{"formula": "monoclinic In4BAs3Sb2", "sg": "Cm, #8", "xc": "r²SCAN", "density [g/cm³]": 5.690, "mean distance to the nearest neighbour [Å]": 2.472, "lattice constant a [Å]": 14.13, "lattice constant b [Å]": 4.230, "lattice constant c [Å]": 10.43, "β of the conventional cell [°]": 118.5}
{"formula": "orthorhombic lanthanum ferrite", "sg": "Imma, #74", "xc": "r²SCAN", "volume [Å³/atom]": 12.1, "observed": "LaFeO3 (Pnma): volume = 12.11 Å³/atom (diffraction)"}